Computed values

When wurtzite indium(III) phosphide is calculated with GFN1-xTB (tight binding), the V/N is 26.7 Å3/atom. Experiment gives InP (F-43m) a volume of 25.41 Å³/atom (diffraction).
We ran PET-MAD-S 1.6 (machine-learned potential) on Nb1 O6 Sn1 Sr2 in P4/mmm, #123 (at p = 2 GPa) and found that its V/N is 13.2 Å3/atom.
When Nb2 O8 Ta1 V1 in Cmm2, #35 (biaxial ε<sub>∥</sub> = -1.5%, (001) plane) is calculated with DFT (PBEsol), the V/N is 11.2 Å3/atom.
We ran MACE-MPA-0 (machine-learned potential) on Ce3 O8 Sn1 in P4/mmm, #123 and found that its V/N is 13.1 Å3/atom.